First-principles data

Compound	Space group	System	expt.	Functional	Remark	Result
Nb2CO	P-6m2	-	-	DFT-PBEsol	-	DOS near E$_F$ (about ±0.2 eV) 0.128 states/eV per atom
WGeSi(001) surface	Cmcm, #63	11.6-Å-thick slab	-	DFT-PBEsol	-	DOS near E$_F$ (about ±0.2 eV) 0.632 states/eV per atom
Si$_3$C(100) surface	Pmn2$_1$, #31	8.4-Å-thick slab	-	DFT-r2SCAN	-	DOS near E$_F$ (about ±0.2 eV) 0.150 states/eV per atom
ZrSnSe$_4$	C2/m, #12	free-standing 2D crystal, 1 ML	-	DFT (LDA)	-	DOS near E$_F$ (about ±0.2 eV) 0.217 states/eV per atom
rock-salt ZrC	Fm-3m	(001) surface, 9.4 Å film	-	optB88-vdW	-	DOS near E$_F$ (about ±0.2 eV) 0.180 states/eV per atom
Ti$_2$HfCN$_2$(110) surface	I4/mmm, #139	4.4-Å-thick slab	-	DFT-r2SCAN	-	DOS near E$_F$ (about ±0.2 eV) 0.461 states/eV per atom
rutile VO$_2$(100) surface	P4$_2$/mnm, #136	9.1-Å-thick slab	-	DFT-PBE	-	DOS near E$_F$ (about ±0.2 eV) 0.650 states/eV per atom
Ti3CN2	P-3m1	(10-10) surface, 7.9 Å film	-	DFT-PBE	-	DOS near E$_F$ (about ±0.2 eV) 0.413 states/eV per atom
NbRuAl$_2$(100) surface	I-4m2, #119	5.9-Å-thick slab	-	DFT-PBE	-	DOS near E$_F$ (about ±0.2 eV) 0.585 states/eV per atom
SrAg$_2$	-	(110) thin film, about 8 Å thick, with lithium in place of the outermost silver	-	DFT-r2SCAN	doubtful	DOS near E$_F$ (about ±0.2 eV) 0.530 states/eV per atom
Co$_2$NiSi$_6$(100) surface	I4/mmm, #139	5.7-Å-thick slab	-	DFT-r2SCAN	-	DOS near E$_F$ (about ±0.2 eV) 0.497 states/eV per atom
Al	-	(311) thin film, about 11 Å thick, with silver in place of the outermost aluminum	-	optB86b-vdW	doubtful	DOS near E$_F$ (about ±0.2 eV) 0.385 states/eV per atom
HfSeTe	P3m1, #156	free-standing 2D crystal, 4L	-	rev-vdW-DF2	-	DOS near E$_F$ (about ±0.2 eV) 0.197 states/eV per atom
NbMo	I41/amd	(110) surface, 9.0 Å film	-	DFT (LDA)	doubtful: the average over energy may be far from the value at the Fermi level itself, and can even change the other way	DOS near E$_F$ (about ±0.2 eV) 0.890 states/eV per atom
body-centered cubic Ta(110) surface	-	13.9-Å-thick slab	-	DFT-PBEsol	-	DOS near E$_F$ (about ±0.2 eV) 1.264 states/eV per atom
PdNb$_2$S$_3$Se$_3$	Cm, #8	free-standing 2D crystal, 1 ML	-	r²SCAN+D3(BJ)	-	DOS near E$_F$ (about ±0.2 eV) 0.155 states/eV per atom
HfTaNbC$_3$	Imm2, #44	-	-	DFT-r2SCAN	-	DOS near E$_F$ (about ±0.2 eV) 0.278 states/eV per atom
HfNb$_2$CN$_2$(001) surface	Immm, #71	18.8-Å-thick slab	-	DFT-PBE	-	DOS near E$_F$ (about ±0.2 eV) 0.411 states/eV per atom
anti-CdI2-type Ti$_2$O(11-20) surface	-	8.9-Å-thick slab	-	DFT-PBE	-	DOS near E$_F$ (about ±0.2 eV) 0.793 states/eV per atom
FeCoSi$_4$(11-20) surface	R-3m, #166	3.8-Å-thick slab	-	DFT-PBEsol	doubtful	DOS near E$_F$ (about ±0.2 eV) 0.795 states/eV per atom
SnCSi$_6$(11-20) surface	R3m, #160	11.2-Å-thick slab	-	PBEsol+SOC	-	DOS near E$_F$ (about ±0.2 eV) 0.256 states/eV per atom
ZrGe	P6$_3$/mmc, #194	-	-	DFT-PBEsol	-	DOS near E$_F$ (about ±0.2 eV) 0.365 states/eV per atom; average electron speed at the Fermi level 3.965 10⁵ m/s
HfTiSi2	Pmn21	(100) surface, 5.5 Å film	-	DFT-PBE	-	DOS near E$_F$ (about ±0.2 eV) 0.518 states/eV per atom
ScNbB$_2$	Pmn2$_1$, #31	-	-	DFT-PBE	-	DOS near E$_F$ (about ±0.2 eV) 0.593 states/eV per atom
Ta$_3$Ga$_2$	-	(100) thin film, about 10 Å thick, with boron in place of the outermost gallium	-	DFT-PBEsol	-	DOS near E$_F$ (about ±0.2 eV) 0.690 states/eV per atom
β-Co	-	-	Co (cubic close-packed (fcc), nanocrystalline, Fm-3m): ordered moment 1.8 μB (film, 21.6 nm, for Co, 300 K, SQUID magnetometry)	DFT-PBEsol	-	DOS near E$_F$ (about ±0.2 eV) 1.139 states/eV per atom; average electron speed at the Fermi level 3.747 10⁵ m/s; spin polarization near E$_F$ -73.76 %; highest spin magnetic moment among all atomic sites 1.610 Bohr magnetons
ZrPtSi2	Pmn21	(010) surface, 11.5 Å film	-	DFT-PBEsol	-	DOS near E$_F$ (about ±0.2 eV) 0.474 states/eV per atom
MoPAs	Cmc2$_1$, #36	-	-	DFT-PBEsol	-	DOS near E$_F$ (about ±0.2 eV) 0.180 states/eV per atom
ZrTe$_2$	P-3m1, #164	-	-	DFT (LDA)	-	DOS near E$_F$ (about ±0.2 eV) 0.342 states/eV per atom; average electron speed at the Fermi level 5.346 10⁵ m/s
RuNiGe$_2$(001) surface	P2$_1$, #4	4.7-Å-thick slab	-	revPBE	doubtful	DOS near E$_F$ (about ±0.2 eV) 0.454 states/eV per atom
MnP-type NiGe(100) surface	-	5.3-Å-thick slab	-	DFT-PBEsol	doubtful	DOS near E$_F$ (about ±0.2 eV) 0.662 states/eV per atom
MoNi(101) surface	P4/nmm, #129	10.9-Å-thick slab	-	DFT-PBE	-	DOS near E$_F$ (about ±0.2 eV) 1.241 states/eV per atom